Computed values

compound & space group & system & functional & remark & result & experiment \\
\hline
tetragonal PbSnO$_{2}$ & No. 99 & uniaxially strained by +2% along [001] & PBE+D3(BJ) & - & hole mass (harmonic mean over directions) 1.889 m_e; energy relative to the unstrained cell 0.383 meV/atom; uniaxial stress, positive in tension 0.547 GPa & - \\
trigonal HfSiC$_{2}$ & No. 156 & - & GGA-PBEsol & doubtful & mean electron effective mass 0.61 electron masses & - \\
rhombohedral Al$_{3}$Ga$_{3}$WO$_{12}$ & No. 146 & - & PET-MAD-S 1.6+D3(BJ) (machine-learned potential) & - & lowest optical phonon at the zone centre (negative if imaginary) 155.2 cm⁻¹ & - \\
tetragonal Ga$_{2}$PAs & No. 115 & (100) plane strained biaxially by -0.5% & HSE06@PBE & - & calculated band gap 1.99 eV & unstrained GaP0.5As0.5 (alloy, F-43m): band gap 2.05 eV \\
monoclinic BaCa$_{7}$Zn$_{4}$S$_{12}$ & No. 6 & at the lattice parameters of BaSr$_{7}$Zn$_{4}$S$_{12}$ & HSE06@PBE & - & calculated band gap 3.39 eV & - \\
orthorhombic MoB & - & under 2.5 GPa pressure & r²SCAN & - & density of states within about 0.2 eV of the Fermi level 0.414 states/eV per atom; mean Fermi velocity 6.150 10⁵ m/s; melting point 2824 K & MoB (Cmcm) at ambient pressure: melting point 2873 K (polycrystal, Pirani technique under helium) \\
tetragonal Sr$_{2}$ZrPbO$_{6}$ & No. 123 & - & GGA-PBE & - & volume 15.0 Å³ per atom & - \\
rock-salt CsF & Fm-3m & +1% biaxial strain in the (001) plane & GGA-PBE & - & volume 29.0 Å³ per atom & unstrained CsF (Fm-3m): volume 27.11 Å³/atom (diffraction) \\
HfMn3Fe3SiGe5 & P2 & +1.6% biaxial strain in the (100) plane, other dimensions held & r²SCAN & - & calculated band gap 0.00 eV & - \\
monoclinic Ga$_{5}$P$_{2}$AsSb$_{2}$ & No. 8 & uniaxially strained by -4.5% along [001] & GGA-PBEsol & - & energy relative to the unstrained cell 19.50 meV/atom; uniaxial stress, positive in tension -5.697 GPa & - \\
tetragonal WMoGe$_{2}$Si$_{2}$ & No. 99 & - & SCAN & - & formation energy -0.20 eV per atom & - \\
Hf5Nb3C8 & P4mm & - & r²SCAN & - & density of states within about 0.4 eV of the Fermi level 0.233 states/eV per atom & - \\
VHf$_{2}$S$_{6}$ & - & isolated sheet & GGA-PBEsol & - & density of states within about 0.2 eV of the Fermi level 0.491 states/eV per atom; spin polarisation near the Fermi level 97.92 %; largest spin moment on one atom 0.982 μB & - \\
monoclinic W$_{3}$Nb$_{2}$ & No. 12 & - & GGA-PBE & - & density of states within about 0.2 eV of the Fermi level 0.481 states/eV per atom & - \\
rhombohedral Cd$_{5}$SSe$_{2}$Te$_{2}$ & No. 160 & - & PET-OMat-S (machine-learned potential) & - & volume 31.6 Å³ per atom & - \\
monoclinic In$_{2}$GaAlN$_{4}$ & No. 6 & strained +5.4% in shear between [001] and [010] & HSE06@PBE & - & calculated smallest direct gap 1.775 eV & - \\
orthorhombic BaSrTi$_{2}$O$_{6}$ & No. 25 & uniaxially strained by +2.4% along [001] & SCAN & - & volume 12.6 Å³ per atom & - \\
orthorhombic Nb$_{3}$VS$_{8}$ & No. 25 & - & DFT-LDA & - & calculated band gap 0.00 eV & - \\
orthorhombic CuInSe$_{2}$ & No. 38 & - & GGA-PBEsol & - & formation energy -0.31 eV per atom & CuInSe2 (I-42d): formation enthalpy -200 kJ/mol \\
TaW2ReSe8 & Pmm2 & - & optB88-vdW & - & density of states within about 0.4 eV of the Fermi level 0.382 states/eV per atom & - \\
auricupride (AuCu$_{3}$) & - & - & GGA-PBE & - & volume 13.5 Å³ per atom & volume 13.08 Å³/atom (diffraction) \\
monoclinic GeSi$_{7}$C$_{8}$ & No. 6 & - & TPSS & - & hole mass (harmonic mean over directions) 0.663 m_e & - \\
trigonal CsRbSnF$_{6}$ & No. 164 & P-3m1 chemical order, 0% hetero-pairs & SevenNet-l3i5+D3(BJ) (machine-learned potential) & - & formation energy -2.87 eV per atom & - \\
B2 LaHg & - & - & GGA-PBEsol & - & density 9.977 g/cm³; mean distance to the nearest neighbour 3.323 Å; lattice constant a 3.837 Å; mean distance from the Hg site to its 8 nearest neighbours 3.323 Å & a = 3.845 Å (CsCl type, 298 K) \\